DFT results

compound, space group, case, method, calculated band gap [eV], measured
mercury manganese aluminum selenide (HgMnAl4Se8), #81, -, r2SCAN, 2.0, -
B2O5Pb2, #1, -, r2SCAN, 3.1, -
LaAg5F8, I-4m2, -, DD-RSH-CAM with spin-orbit coupling, 5.0, -
Mg8Cd15BeSe16S8, P1, -, HSEsol, 2.4, -
cadmium zinc selenide (CdZn3Se4), #31, -, HSE06, 2.2, "CdZn3Se4 (alloy, F-43m): band gap = 2.46 eV (film, 15 K, photoluminescence)"
magnesium niobium nitride (Mg2NbN3), #15, -, G0W0 with spin-orbit coupling, 2.6, -
Cu4AgZn5, P4/mmm, -, r2SCAN, 0.0, -
Ga2GeTe, #122, -, DD-r²SCANH with spin-orbit coupling, 0.8, -
BaBi3, C2/m, -, HSE06, 0.0, -
Li2O6TeZr, #146, -, HSE06, 5.0, band gap = 4.06 eV
orthorhombic CKNS, -, -, HSE06, 5.2, -
Ba7SnNb16O48, Fmm2, start: r²SCAN, GW (G0W0@r²SCAN), 3.3, -
BeC32Ni7O32, #146, -, HSE06, 2.1, -
Bi2Mg4O9, P-3c1, -, HSE06, 2.9, -
GeP4SnZn2, #82, -, DD-r²SCANH with spin-orbit coupling, 1.8, -
barium lead zinc oxide (Ba8PbZn15O24), #42, -, r²SCANh, 2.4, -
magnesium molybdenum nitride (Mg3MoN4), #31, -, an optimally tuned hybrid with spin-orbit coupling, 4.6, -
AgAs2In3Se2, #115, -, r2SCAN, 0.0, -
Bi4S5Se, #166, -, HSE06 with spin-orbit coupling, 0.6, -
lutetium titanium oxide (Lu2TiO5), #63, -, DD-r²SCANH with spin-orbit coupling, 5.7, -
OsSbTe, #14, -, HSE06, 1.5, -
MoGe2, P6222, no spin, r2SCAN, 0.0, "MoGe2 (phase not stated): band gap = 0 eV (metallic, no gap)"
alpha-Mg2O7V2, -, -, DD-RSH-CAM, 6.7, -
barium zirconium nitride (Ba4ZrN4), #2, -, HSE06, 1.8, -